Q: What does PBEsol give for AgLa in Pm-3m (remark: without LO-TO splitting)?
A: The top optical phonon is 104 cm-1.

Task: estimate the optB88-vdW result for alpha-Zr in P63/mmc (remark: without LO-TO splitting).
Answer: top optical phonon 159 cm-1

Task: estimate the PBEsol result for Ga$_{3}$Nb in I4/mmm (under 5 GPa pressure) (remark: without LO-TO splitting).
Answer: top optical phonon 266 cm-1

Task: estimate the MACE-MPA-0+D3(BJ) (machine-learned potential) result for CaO$_{2}$Zn in R3m (remark: without LO-TO splitting).
Answer: top optical phonon 495 cm-1

Task: estimate the PBEsol result for HgMgS$_{3}$Zn in P3m1 (-2.4% biaxial strain parallel to (0001), zero out-of-plane strain) (remark: without LO-TO splitting).
Answer: top optical phonon 391 cm-1

Task: estimate the SevenNet-0+D3(BJ) (machine-learned potential) result for Sc5AlN6 in C2/m (remark: without LO-TO splitting).
Answer: top optical phonon 745 cm-1

In the lab, InN (F-43m) shows a highest zone-centre phonon of 457 cm⁻¹ (film, Raman scattering).
Q: What does PET-OMat-S+D3(BJ) (machine-learned potential) give for wurtzite InN in P6$_{3}$mc (remark: without LO-TO splitting)?
A: The top optical phonon is 555 cm-1.

Task: estimate the optB88-vdW result for 1T-Te$_{2}$Ti (remark: without LO-TO splitting).
Answer: top optical phonon 258 cm-1